Computed values

When Sc3In2GaN6 (space group P3m1) (+1.12% shear strain between [1-100] and [0001]) is calculated with DFT (PBEsol) (remark: doubtful), the mean high-frequency relative permittivity is 6.889 and the n_avg (long-wavelength limit, mean over directions) is 2.625.
We ran PET-MAD-S 1.6 (machine-learned potential) on cubic BiHgBaNa (space group F-43m, no. 216) and found that its E_f is -0.73 eV atom⁻¹.
When trigonal TlKO2 (space group P-3m1, no. 164) is calculated with DFT (PBEsol), the average volume per atom is 15.9 Å3/atom.
When tetragonal Zn4AuPd3 (space group P4/mmm, no. 123) is calculated with r2SCAN+SOC, the E_f is -0.49 eV atom⁻¹.
We ran HSE06+D3(BJ) on monoclinic GaLa2SbTe6 (space group Cm, no. 8) and found that its harmonic mean of the directional hole effective masses is 0.437 m_e.
When tetragonal AgNi3Co2 (space group P4/mmm, no. 123) is calculated with EAM (force field), the maximum phonon frequency at Γ (simulation cell) is 296.2 cm-1.
When wurtsalt ZrZnN2 (space group P3m1, no. 156) (pressure: 10 GPa) is calculated with CAM-B3LYP, the calculated Eg (direct) is 6.997 eV.
When monoclinic GaAlIn2Se4 (space group C2, no. 5) is calculated with sX-LDA, the calculated electronic band gap is 0.40 eV.
We ran DFT (r2SCAN) on Ti3Ru (space group Immm) and found that its maximum first-shell Ti–neighbour separation r_max is 3.325 angstrom.
We ran HISS on monoclinic Ni2ZnCa2 (space group C2/m, no. 12) and found that its average volume per atom is 19.4 Å3/atom.
As measured, SiS2 (I-42d) has a volume of 21.34 Å³/atom (diffraction). When tetragonal SiS2 (space group P42/nmc, no. 137) is calculated with MACE-MPA-0+D3(BJ) (machine-learned potential), the average volume per atom is 20.4 Å3/atom.
We ran DFT (PBEsol) on orthorhombic MoVSi2 (space group Pmm2, no. 25) (same cell size and shape as TiMoSi2) and found that its mean nearest-neighbour distance is 2.585 angstrom and its average distance from the V site to its 12 nearest neighbors is 2.738 angstrom.
We ran DFT (PBEsol) on rhombohedral CuCdBa2 (space group R3m, no. 160) (same cell size and shape as Ba2AgCu) and found that its calculated electronic band gap is 0.00 eV.
When rhombohedral Cd3BeTeS3 (space group R3m, no. 160) is calculated with hybrid DFT (HSE06) (remark: without LO-TO splitting), the highest-frequency Γ mode without LO–TO splitting is 450 cm-1.
We ran DFT (PBEsol) on CaPtBN (space group P4/nmm) (on the lattice of CaNiBN) and found that its density of states N(E) averaged over approximately EF ± 0.2 eV is 0.115 states/eV per atom.
We ran DD-RSH-CAM on In2Al3GaAs4P2 (space group Cm) (at 1 GPa) and found that its calculated electronic band gap is 1.56 eV.